[SCAN] SnCdO2 [P4/nmm] (remark: doubtful: it includes the strain energy of another functional's geometry): energy of formation = -1.01 eV/atom
[r²SCAN+SOC] Hf2Pb2P3Cl3 [P-6m2]: volume = 23.1 Å³/atom
[PBEsol] GaAl5P6 (gallium aluminum phosphide) [Pmm2]: static permittivity = 10.9
[PBEsol] insizwaite (Bi2Pt): bulk modulus = 96 GPa
[r²SCAN+rVV10] Hf2SSe3 [P3m1], under biaxial strain of +2% in the (0001) plane (remark: without LO-TO splitting): top optical phonon = 294 cm-1
[PBE] Mg4TeSe3 [R3m], under biaxial strain of -2% in the (0001) plane: volume = 28.0 Å³/atom
[rigid-ion Morse (force field)] zircon (ZrSiO4), uniaxial strain ε = -1.5% along [110]: volume = 10.9 Å³/atom; vs observed: unstrained ZrSiO4 (I41/amd): volume 10.90 Å³/atom (diffraction)
[r²SCAN+rVV10] Mo2SSeTe2 [Cm] (remark: doubtful: it includes the strain energy of another functional's geometry): energy of formation = -0.56 eV/atom
[PBE] MnCrB7C [Pm]: net moment = 0.05 μB/atom
[LDA] Li2CdSnPb2 intermetallic [R3m]: theoretical band gap = 0.00 eV
[MACE-MPA-0 (machine-learned potential)] SnGe7 (tin germanide) [R3m], under biaxial strain of +3% in the (0001) plane: energy relative to the unstrained cell = 17.46 meV/atom, mean in-plane stress, positive in tension = 3.498 GPa
[optB86b-vdW] HfSn3O8 (hafnium tin oxide) [Cmmm]: volume = 11.0 Å³/atom
[PBE] Ti3Nb3C4 (titanium niobium carbide) [P-3m1], external pressure of 5 GPa: density of states within about 0.2 eV of the Fermi level = 0.443 states/eV per atom
[PBE] CuBiS2 [Pnma], +3.6% biaxial strain in the (001) plane, other dimensions held (remark: doubtful): mean in-plane stress, positive in tension = 3.326 GPa
[LDA] WMoSe4 (tungsten molybdenum selenide) [P-6m2], under biaxial strain of -3.6% in the (0001) plane: energy relative to the unstrained cell = 41.96 meV/atom, mean in-plane stress, positive in tension = -9.976 GPa
[PBEsol] alpha-quartz SiO2 [P3221], under biaxial strain of +2.4% in the (0001) plane: lattice constant a = 5.077 Å, lattice constant c = 5.435 Å, density = 2.467 g/cm³, mean distance to the nearest neighbour = 1.622 Å, shortest distance from O to its first shell of neighbours = 1.622 Å, longest distance from O to its first shell of neighbours = 1.624 Å; vs observed: unstrained SiO2 (α-quartz, P3121): a = 4.913, c = 5.405 Å; unstrained SiO2 (β-quartz (low-temperature, trigonal), P3121): density 2.65 g/cm³ (298 K)